DFT results

With DFT (r2SCAN), we obtain for In6N4PSb (No. 156) an atomic volume of 20.0 Å^3/atom.

With CHGNet 0.3.0 (machine-learned potential), we obtain for Ca3Se4Sn (No. 123) ((001)-plane biaxial strain: -1.6%) an atomic volume of 26.7 Å^3/atom.

With DFT (r2SCAN), we obtain for TiCd2 (P4/nmm) an atomic volume of 19.5 Å^3/atom.

Calculations on ZrV4W (F-43m) (at 9 GPa) with hybrid DFT (HSE06) yield an atomic volume of 14.4 Å^3/atom.

With DFT (r2SCAN), we obtain for AsIn3Te4Zn (No. 1) an atomic volume of 33.0 Å^3/atom.

With MACE-MPA-0+D3(BJ) (machine-learned potential), we obtain for CsScS2 (P63/mmc) (-4.5% uniaxial strain along [1-100]) an atomic volume of 24.6 Å^3/atom.

Calculations on CdPSeTl (No. 160) with PET-MAD-S 1.6 (machine-learned potential) yield an atomic volume of 28.3 Å^3/atom.

Calculations on C2GeSi (No. 187) (at 6 GPa) with r²SCAN+D3(BJ) yield an atomic volume of 13.1 Å^3/atom.

Calculations on Ru4PtAl5 (P4/mmm) with DFT (r2SCAN) yield an atomic volume of 13.4 Å^3/atom.

With PET-OMAD-S (machine-learned potential), we obtain for AlCNbTi (No. 186) an atomic volume of 13.9 Å^3/atom.

Calculations on ScRhNiCu (F-43m) with BLYP yield an atomic volume of 14.8 Å^3/atom.

With hybrid DFT (HSE06), we obtain for CdSSe2Zn2 (No. 119) an atomic volume of 23.8 Å^3/atom.

With AM05+SOC, we obtain for MoTa3 (No. 225) an atomic volume of 16.9 Å^3/atom.

Calculations on S2SeTeTi2 (No. 156) with DFT (LDA) yield an atomic volume of 20.2 Å^3/atom.

With DFT (r2SCAN), we obtain for AlPd2Pt (No. 69) an atomic volume of 14.6 Å^3/atom.

Calculations on AuF6Nb (No. 225) with LAK yield an atomic volume of 21.4 Å^3/atom.

Calculations on Hg5STe4 (No. 160) with Stillinger-Weber (force field) yield an atomic volume of 31.7 Å^3/atom.

Calculations on Mn2Se4Sn (No. 65) with r²SCAN+rVV10 yield an atomic volume of 22.6 Å^3/atom.

With optB86b-vdW, we obtain for HfMg5 (P2/m) an atomic volume of 21.8 Å^3/atom.

With DFT (r2SCAN), we obtain for Hg4Se3S (Amm2) an atomic volume of 30.1 Å^3/atom.

Calculations on Yb2BiTe (R-3m) with SevenNet-l3i5 (machine-learned potential) yield an atomic volume of 33.1 Å^3/atom.

Calculations on Co2NiSn4 (R-3m) with MACE-MPA-0 (machine-learned potential) yield an atomic volume of 18.5 Å^3/atom.

With PET-MAD-S 1.6 (machine-learned potential), we obtain for N2SiZn (No. 166) (under uniaxial strain of +0.8% in the [0001] direction) an atomic volume of 8.5 Å^3/atom.

With DFT (r2SCAN), we obtain for InN4Sc2Y (No. 123) an atomic volume of 12.7 Å^3/atom.

Calculations on MoS3SeSn (No. 12) with DFT (PBEsol) yield an atomic volume of 22.3 Å^3/atom.

With DFT (r2SCAN), we obtain for Ag2La2O5 (No. 12) ((100)-plane biaxial strain: -4.5%) an atomic volume of 14.5 Å^3/atom.

Calculations on AsInPd5 (No. 123) with rVV10 yield an atomic volume of 17.1 Å^3/atom.

With DFT (PBEsol), we obtain for PtRhTi2Zn2 (No. 187) an atomic volume of 14.3 Å^3/atom.

With r²SCAN-L, we obtain for O6Pb2TaZr (No. 160) an atomic volume of 14.0 Å^3/atom.

With PET-MAD-S 1.6 (machine-learned potential), we obtain for AgF8LaSr2 (No. 139) an atomic volume of 16.0 Å^3/atom.

With PET-OMat-S (machine-learned potential), we obtain for Li3Cr2MoO6 (C2/m) an atomic volume of 9.8 Å^3/atom.

Measurements on unstrained ZnS (16-layer polytype, P63mc) find a volume of 19.78 Å³/atom (diffraction). Calculations on ZnS (P63mc) (+0.5% uniaxial strain along [1-100]) with PET-OMAD-S (machine-learned potential) yield an atomic volume of 19.3 Å^3/atom.